HSE06 run on gamma-TiAl (remark: doubtful: it includes the strain energy of another functional's geometry) finished: formation energy = -0.46 eV per atom; vs experiment: formation enthalpy -72.7 kJ/mol
PET-OMAD-S (machine-learned potential) run on Sc₂In₃YN₆ in C2/m, no. 12 finished: formation energy = -0.91 eV per atom
RPA@r2SCAN run on ScVB₄ in P6/mmm, no. 191 finished: formation energy = -0.83 eV per atom
MACE-MPA-0 (machine-learned potential) run on Zr2NbAuN in P4/mmm finished: formation energy = -0.88 eV per atom
PET-MAD-S 1.6 (machine-learned potential) run on In₃Ga₃Sb₂As₃P in Cm, no. 8 finished: formation energy = -0.30 eV per atom
r2SCAN-L run on Hf2SnS4Se2 in Cm (remark: doubtful: it includes the strain energy of another functional's geometry) finished: formation energy = -1.25 eV per atom
HSE06 run on InAl4P3N2 in R3m (remark: doubtful: it includes the strain energy of another functional's geometry) finished: formation energy = -0.45 eV per atom
rVV10 run on GaSeI in C2/m finished: formation energy = -0.67 eV per atom
PBEsol run on YNiZn₄ in R3m, no. 160 finished: formation energy = -0.27 eV per atom
PET-OMAD-S (machine-learned potential) run on Ti2GaN in R3m finished: formation energy = -1.33 eV per atom
SCAN run on TiZrSSe3 in P3m1 (remark: doubtful: it includes the strain energy of another functional's geometry) finished: formation energy = -1.28 eV per atom
r²SCAN run on NbMoCo₆ in P4/mmm, no. 123 finished: formation energy = 0.08 eV per atom
MS-B86bl run on SrPt4Ag in F-43m finished: formation energy = -0.43 eV per atom
AM05 run on Sn₃SiO₈ in R3̄, no. 148 (remark: doubtful: it includes the strain energy of another functional's geometry) finished: formation energy = -1.69 eV per atom
r²SCAN run on Cd₃HgSeTe₃ in Pmm2, no. 25 finished: formation energy = -0.51 eV per atom
PET-OMat-S (machine-learned potential) run on Mg₄Te₃Se in P6₃mc, no. 186 finished: formation energy = -0.97 eV per atom